DFT results

monoclinic AlGa5NP5 [Cm] / PBEsol / calculated band gap: 0.00 eV
gamma titanium aluminide / WC+SOC / calculated band gap: 0.00 eV [measured: TiAl (phase not stated): band gap = 0 eV (metallic, no gap)]
rock-salt CaSe [Fm-3m] / GW (G0W0 from LDA) / calculated band gap: 3.24 eV [measured: band gap = 3.85 eV]
monoclinic AsISe2Sr4 [P2/m] / HSE06 / calculated band gap: 1.29 eV
monoclinic Cu2Mo [C2/c] / HSE06 / calculated band gap: 0.00 eV
monoclinic Cs5F2H3 [C2/m], +2.4% biaxial strain in (001), no Poisson relaxation / HSE06 / calculated band gap: 3.90 eV
hexagonal MoN3Ta2 [P-62c] / PBEsol / calculated band gap: 0.00 eV
cubic AgCl6CsFrIn [F-43m] / PBEsol+SOC / calculated band gap: 0.92 eV